DFT results

tetragonal SiO2 [No. 82] by SevenNet-0 (machine-learned potential) → volume 16.7 Å³/atom; vs lab value: SiO2 (P3221): volume 12.58 Å³/atom (298 K, diffraction)
orthorhombic GaNbO4 [No. 65] by PET-OMat-S+D3(BJ) (machine-learned potential) → volume 11.2 Å³/atom; vs lab value: GaNbO4 (C2): volume 12.59 Å³/atom (diffraction)
hexagonal HfSe [No. 187] by r2SCAN → volume 19.2 Å³/atom
monoclinic ordered Hf0.5Ti0.5O2 [No. 13] by MACE-MPA-0+D3(BJ) (machine-learned potential) (remark: doubtful: it relaxed to a cell whose proportions differ from the given one's by over 8%) → volume 10.5 Å³/atom
InGaN2 [Cm] by PBEsol → volume 13.3 Å³/atom
Pt3Te2Se2S2 [P1] by PBEsol → volume 20.3 Å³/atom
monoclinic CoGe [C2/m] by PET-OMat-S (machine-learned potential) → volume 13.4 Å³/atom
scheelite-type AgReO4 by SevenNet-l3i5 (machine-learned potential) → volume 15.1 Å³/atom; vs lab value: volume 14.18 Å³/atom (297 K, diffraction)
orthorhombic CoMg3ZnO5 [No. 44] by PBE → volume 9.7 Å³/atom
rock-salt InSe by LDA → volume 24.0 Å³/atom
rhombohedral Pt4Bi5P3 [No. 146] by PBEsol → volume 21.3 Å³/atom
Si2GeSn [P3m1] by MACE-MPA-0 (machine-learned potential) → volume 24.7 Å³/atom
tetragonal FePt2Ni [No. 123] by EAM (force field) → volume 12.7 Å³/atom
rhombohedral SnSb2Se2Te2 [No. 160] by vdW-DF-cx → volume 29.2 Å³/atom
epsilon-In2S3 by PET-OMAD-S+D3(BJ) (machine-learned potential) → volume 21.4 Å³/atom; vs lab value: volume 21.83 Å³/atom (diffraction)
rhombohedral In2GaAlSe6 [No. 146] by r2SCAN → volume 23.4 Å³/atom
tetragonal CuAgCl2 [No. 115] by PBE → volume 23.4 Å³/atom
HfNi3 [R-3m] by SevenNet-0 (machine-learned potential) → volume 12.9 Å³/atom
trigonal ordered Hg0.5Zn0.5Te [No. 156] by PBEsol → volume 31.2 Å³/atom
monoclinic ordered MgBr0.5Cl1.5 [No. 12] by PBE+D3(BJ) → volume 23.5 Å³/atom
tetragonal ordered In0.5Ga0.5Bi [No. 115] by LDA → volume 26.9 Å³/atom
SrCdSnH2 [P3m1] by r2SCAN → volume 19.4 Å³/atom
hexagonal Ni2CuIn [No. 187] by r2SCAN → volume 15.1 Å³/atom
Cd4Se3Te [Pmm2] by PBE → volume 31.3 Å³/atom
fluorite-type CoSi2 by r2SCAN → volume 12.5 Å³/atom; vs lab value: volume 12.87 Å³/atom (diffraction)
rutile MgF2 [P42/mnm] by PET-MAD-S 1.6+D3(BJ) (machine-learned potential) → volume 10.7 Å³/atom; vs lab value: volume 10.87 Å³/atom (diffraction)
orthorhombic InGa2P3 [No. 36] by PET-OMAD-S (machine-learned potential) → volume 21.8 Å³/atom
zinc-blende GaSb [F-43m] by PBE+D4 → volume 28.5 Å³/atom
monoclinic BiSbO4 [C2/c] by PBE → volume 13.7 Å³/atom; vs lab value: volume 12.86 Å³/atom (293 K, diffraction)
Rh2Cu [I4/mcm] by MACE-MPA-0 (machine-learned potential) → volume 13.7 Å³/atom
Cs3HF2 [Immm] by r2SCAN → volume 28.5 Å³/atom
monoclinic GeO2 [No. 12] by PBE → volume 11.3 Å³/atom; vs lab value: GeO2 (P42/mnm): volume 9.21 Å³/atom (diffraction)